[PET-OMat-S (machine-learned potential)] ZrCo₂Zn (Fm-3m, No. 225): formation energy = -0.28 eV/atom
[MS-B86bl] MgRh₂CoC (P4/mmm, No. 123): formation energy = -0.19 eV/atom
[PBEsol] TiPdNi4 (F-43m): formation energy = -0.35 eV/atom
[r2SCAN] ordered Sn₂CdS₁.₅Te₁.₅ (P3m1, No. 156): formation energy = -0.36 eV/atom
[r2SCAN] PbAg2AlSe4 (I222): formation energy = -0.52 eV/atom
[TPSS] LuVNO (P4/mmm, No. 123) (remark: doubtful: it includes the strain energy of another functional's geometry): formation energy = -1.93 eV/atom
[PBEsol] rubidium tetrachloroaurate (C2/c, No. 15): formation energy = -0.99 eV/atom; vs lab value: formation enthalpy -614 kJ/mol, or -1.06 eV/atom (isoperibol solution calorimetry)
[LDA] Zn₃InFeO₆ (R3m, No. 160) (remark: doubtful: it includes the strain energy of another functional's geometry): formation energy = -1.71 eV/atom
[optPBE-vdW] Pt₃Pd₄Sn (C2/m, No. 12) (remark: doubtful: it includes the strain energy of another functional's geometry): formation energy = -0.20 eV/atom
[PBEsol] Sc4ZrHg (P4/mmm): formation energy = -0.15 eV/atom
[PBEsol] GdNiGe (P6₃/mmc, No. 194): formation energy = -0.78 eV/atom
[LDA] AsS₂ (P2₁, No. 4) (remark: doubtful: it includes the strain energy of another functional's geometry): formation energy = -0.17 eV/atom
[PBEsol] Ag₂SrSnSe₄ (I-42m, No. 121): formation energy = -0.65 eV/atom
[HSE06] PbPo (F-43m): formation energy = -0.14 eV/atom
[vdW-DF3-opt1] Nb₃VAu₂ (P1, No. 1) (remark: doubtful: it includes the strain energy of another functional's geometry): formation energy = -0.09 eV/atom
[PBEsol] Zn₅CdSnO₈ (Immm, No. 71): formation energy = -1.36 eV/atom
[r2SCAN] ordered Sr₀.₈Ba₀.₂S (I4/m, No. 87): formation energy = -2.45 eV/atom
[MS-B86bl] Cu₆MgGe (Cmmm, No. 65), Cmmm atomic arrangement (remark: doubtful: it includes the strain energy of another functional's geometry): formation energy = -0.04 eV/atom
[r2SCAN] Ti2FeIr2CuGa2 (P-4m2): formation energy = -0.59 eV/atom
[LDA] Rb2LaYO4 (P2/m) (remark: doubtful: it includes the strain energy of another functional's geometry): formation energy = -2.94 eV/atom
[HSE06] BaAg₂GeSi (I4mm, No. 107) (remark: doubtful: it includes the strain energy of another functional's geometry): formation energy = -0.28 eV/atom
[r2SCAN] rubidium dibromoiodide (R-3m, No. 166): formation energy = -1.19 eV/atom
[LDA] CrAu₃ (Pm-3m, No. 221): formation energy = 0.19 eV/atom
[PBEsol] ZrWMn₄ (F-43m, No. 216): formation energy = -0.12 eV/atom